KCu4Se3 (P4/mmm): calculated and measured properties

Lattice constant a: calculated: DFT-PBEsol 3.932 Å; DFT-r2SCAN 3.969 Å | expt.: 4.019 Å; 4.018 Å
Resistivity at 300 K: calculated: DFT-PBEsol 77.05 μΩ cm; DFT-r2SCAN 82 μΩ cm | expt.: 180 μΩ cm (single crystal, 300 K, dc four-probe)
Mean speed of sound: calculated: DFT-r2SCAN 1.9 km/s | expt.: 1.755 km/s (polycrystal, ultrasonic measurement); 1.828 km/s (polycrystal, ultrasonic measurement)
Shear modulus: calculated: DFT-PBEsol 17 GPa; DFT-r2SCAN 16 GPa | expt.: 13 GPa (polycrystal, from ultrasonic sound velocities)
Lattice constant c: calculated: DFT-r2SCAN 9.86 Å; DFT-PBEsol 9.734 Å | expt.: 9.72 Å
Band gap: calculated: DFT-PBE 0.00 eV; optB86b-vdW 0.00 eV; revPBE 0.00 eV; DFT-PBEsol 0.00 eV; r²SCAN+rVV10 0.00 eV; PW91 0.00 eV; DFT-r2SCAN 0.00 eV; rev-vdW-DF2 0.00 eV; r²SCAN+D3(BJ) 0.00 eV | expt.: 0 eV (metallic, no gap)